LiLu4AlS8 (space group F-43m)
functional: HSE06 hybrid DFT
calculated bandgap energy: 2.16 eV

AgCrSe2 (space group R3m), +1% biaxial strain in the (0001) plane
functional: PBE+U
remark: doubtful: the gap is so narrow that the bands may be crossed or inverted
calculated bandgap energy: 0.05 eV
experiment: unstrained AgCrSe2 (ordered layered phase, R3m): band gap = 0.5 eV (single crystal, optical conductivity from reflectivity)

SrNbSbS$_{6}$ (space group P312)
functional: optB86b-vdW
calculated bandgap energy: 0.00 eV

GaAl3AsSb3 (space group Cm), -2% biaxial strain in the (100) plane
functional: HSE06@PBE
calculated bandgap energy: 1.21 eV

Ga$_{7}$P$_{4}$Sb$_{3}$ (space group Cm), Cm order with 52% unlike pairs
functional: HSE06 hybrid DFT
calculated bandgap energy: 0.98 eV

InAuBr$_{2}$ (indium gold bromide) (space group P3m1)
functional: PBE+D3(BJ)
calculated bandgap energy: 0.00 eV

WRuP$_{2}$I$_{2}$ (space group P$\bar{6}$m2)
functional: DFT (PBE)
calculated bandgap energy: 0.00 eV

NbW$_{3}$O$_{8}$ (niobium tungsten oxide) (space group P2/m)
functional: DFT (PBEsol)
calculated bandgap energy: 0.00 eV

ordered BaHf$_{0.5}$Zr$_{0.5}$O$_{3}$ (space group Fm$\bar{3}$m), at 3 GPa
functional: LAK
calculated bandgap energy: 4.08 eV

InAlN2 (space group P4/mmm), on the lattice of GaAlN2
functional: DFT (PBEsol)
calculated bandgap energy: 2.08 eV
experiment: Al0.5In0.5N (alloy, wurtzite, P63mc): optical gap = 2.56 eV (film, sputtered on sapphire, degenerate n-type 10^20-10^21 cm-3, Burstein-Moss shifted)

Cd2SSe (space group R-3m)
functional: LAK
calculated bandgap energy: 0.56 eV

MgCo$_{6}$Ge$_{3}$Si$_{3}$ (space group P$\bar{6}$m2), at 3 GPa
functional: rSCAN
calculated bandgap energy: 0.00 eV

TiW$_{2}$MoS$_{8}$ (titanium tungsten molybdenum sulfide) (space group Pmm2)
functional: LAK
calculated bandgap energy: 0.00 eV

ordered Ta$_{0.5}$Nb$_{0.5}$O$_{2}$ (space group P$\bar{4}$2$_{1}$m), +1.5% shear strain between [001] and [100]
functional: DFT (PBEsol)
calculated bandgap energy: 0.00 eV

Pb2ScTaS6 (space group C2/m)
functional: HSEsol
calculated bandgap energy: 1.20 eV

ordered PdNiGe$_{0.5}$Si$_{0.5}$ (space group P$\bar{6}$m2)
functional: DFT-LDA
calculated bandgap energy: 0.00 eV

cuprous chromite (space group C2/m), on the lattice of PdCrO2
functional: DFT (PBE)
calculated bandgap energy: 1.13 eV
experiment: unstrained CuCrO2 (R-3m): band gap = 3.2 eV

LiRuN (lithium ruthenium nitride) (space group P6$_{3}$mc), +0.8% biaxial strain in the (0001) plane
functional: TPSS
calculated bandgap energy: 0.32 eV

HfZrTi2O8 (space group Pm)
functional: mBJ
calculated bandgap energy: 3.93 eV

Ca$_{4}$Bi$_{2}$PN (space group Amm2), on the lattice of Sr4Bi2PN
functional: DFT (PBEsol)
calculated bandgap energy: 0.00 eV

Ni-Fe compound NiFe (space group Pm$\bar{3}$m)
functional: SCAN
calculated bandgap energy: 0.00 eV

PtNi3 (space group R-3m)
functional: DFT (PBEsol)
calculated bandgap energy: 0.00 eV

Hf$_{2}$Nb$_{2}$CrN$_{5}$ (hafnium niobium chromium nitride) (space group I4/mmm), +2.4% biaxial strain in the (001) plane
functional: r2SCAN meta-GGA
calculated bandgap energy: 0.00 eV

ordered Ge$_{0.25}$Si$_{0.75}$ (space group Imm2)
functional: DFT (PBEsol)
calculated bandgap energy: 0.27 eV